Simulation summary

Calculations on MnZn2SbO6 in #1 with HSE06 hybrid DFT yield a computed least direct gap of 2.90 eV and a computed band gap with spin-orbit coupling of 2.90 eV.

With HSE06 hybrid DFT, we obtain for magnesium metaborate in #15 a computed least direct gap of 8.99 eV and a computed band gap with spin-orbit coupling of 8.75 eV.

Calculations on Co3Sr3N5 in #2 with HSE06 hybrid DFT yield a computed least direct gap of 1.52 eV.

Calculations on C6H4Br2 in #14 with r2SCAN+rVV10 yield a computed least direct gap of 4.12 eV.

Calculations on Ta2Si2O12S in #9 with HSE06 hybrid DFT yield a computed least direct gap of 5.64 eV, a computed band gap with spin-orbit coupling of 5.49 eV and a computed least direct gap with spin-orbit coupling of 5.53 eV.

With HSE06 hybrid DFT, we obtain for C16H38I2N4O2 in #2 a computed least direct gap of 4.83 eV, a computed band gap with spin-orbit coupling of 4.61 eV and a computed least direct gap with spin-orbit coupling of 4.63 eV.

With HSE06 hybrid DFT, we obtain for SrFe3P3O12 in #74 a computed least direct gap of 1.41 eV.

With HSE06 hybrid DFT, we obtain for VCr2Na3Te6 in #12 a computed least direct gap of 0.58 eV.

With HSE06 hybrid DFT, we obtain for CuAg2PTe4 in #82 a computed least direct gap of 0.53 eV, a computed band gap with spin-orbit coupling of 0.34 eV and a computed least direct gap with spin-orbit coupling of 0.35 eV.

Calculations on NiRbCsH6 in #156 with HSE06 hybrid DFT yield a computed least direct gap of 4.27 eV and a computed band gap with spin-orbit coupling of 4.20 eV.

Calculations on YCsTe4 in #125 with r2SCAN+rVV10 yield a computed least direct gap of 1.07 eV and a computed band gap with spin-orbit coupling of 0.32 eV.

With HSE06 hybrid DFT, we obtain for Zn2RbP3O10 in #15 a computed least direct gap of 6.35 eV and a computed band gap with spin-orbit coupling of 6.31 eV.

Calculations on TiUNa2N4 in #10 with HSE06 hybrid DFT yield a computed least direct gap of 1.99 eV, a computed band gap with spin-orbit coupling of 1.57 eV and a computed least direct gap with spin-orbit coupling of 1.99 eV.

With HSE06 hybrid DFT, we obtain for NiSCl in #59 a computed least direct gap of 0.37 eV.

With HSE06 hybrid DFT, we obtain for ammonium azide in #53 a computed least direct gap of 5.69 eV and a computed band gap with spin-orbit coupling of 5.53 eV.

As measured, TaO2 (P42/mnm) has a band gap of 0.3 eV (film, spectroscopic ellipsometry). Calculations on tantalum dioxide in #14 with HSE06 hybrid DFT yield a computed least direct gap of 1.37 eV, a computed band gap with spin-orbit coupling of 0.92 eV and a computed least direct gap with spin-orbit coupling of 1.34 eV.

Measurements on TiSnO3 (R-3) find a band gap of 1.82 eV (powder, diffuse reflectance). With HSE06 hybrid DFT, we obtain for TiSnO3 in I4/m a computed least direct gap of 2.16 eV, a computed band gap with spin-orbit coupling of 2.15 eV and a computed least direct gap with spin-orbit coupling of 2.15 eV.

With HSE06 hybrid DFT, we obtain for C15H20BrNO3 in #4 a computed least direct gap of 4.64 eV and a computed band gap with spin-orbit coupling of 4.61 eV.

With HSE06 hybrid DFT, we obtain for Cd2SeO3F2 in #62 a computed least direct gap of 5.03 eV and a computed band gap with spin-orbit coupling of 5.03 eV.

With HSE06 hybrid DFT, we obtain for Zr3TeI7 in P3m1 a computed least direct gap of 1.58 eV and a computed band gap with spin-orbit coupling of 1.09 eV.

Calculations on MoGdO4 in #141 with HSE06 hybrid DFT yield a computed least direct gap of 1.49 eV.

Calculations on NpLiKF6 in #163 with r2SCAN meta-GGA yield a computed least direct gap of 2.03 eV and a computed band gap with spin-orbit coupling of 1.91 eV.

With HSE06 hybrid DFT, we obtain for NiPdF6 in R-3 a computed least direct gap of 3.44 eV.

Calculations on PdC10N2H10Cl2 in #2 with HSE06 hybrid DFT yield a computed least direct gap of 4.11 eV and a computed band gap with spin-orbit coupling of 4.03 eV.

Calculations on LiCsSiP2 in #12 with r2SCAN+rVV10 yield a computed least direct gap of 0.73 eV.

Calculations on CuAg5F8 in #82 with HSE06 hybrid DFT yield a computed least direct gap of 1.85 eV.

Calculations on BiLaTl2Se4 in #10 with HSE06 hybrid DFT yield a computed least direct gap of 1.47 eV, a computed band gap with spin-orbit coupling of 0.31 eV and a computed least direct gap with spin-orbit coupling of 0.79 eV.

With HSE06 hybrid DFT, we obtain for RhDyLiSb in #216 (remark: 4f levels left out) a computed least direct gap of 1.35 eV, a computed band gap with spin-orbit coupling of 1.04 eV and a computed least direct gap with spin-orbit coupling of 1.33 eV.

Calculations on InFrH4 in #141 with r2SCAN meta-GGA yield a computed least direct gap of 4.70 eV, a computed band gap with spin-orbit coupling of 4.46 eV and a computed least direct gap with spin-orbit coupling of 4.63 eV.

With HSE06 hybrid DFT, we obtain for DyI2Cl in #12 (remark: 4f levels left out) a computed least direct gap of 3.92 eV, a computed band gap with spin-orbit coupling of 3.64 eV and a computed least direct gap with spin-orbit coupling of 3.77 eV.

Calculations on RuTlTeO6 in #149 with HSE06 hybrid DFT yield a computed least direct gap of 1.38 eV.

Calculations on CuNa2RbO2 in #107 with r2SCAN meta-GGA yield a computed least direct gap of 2.39 eV.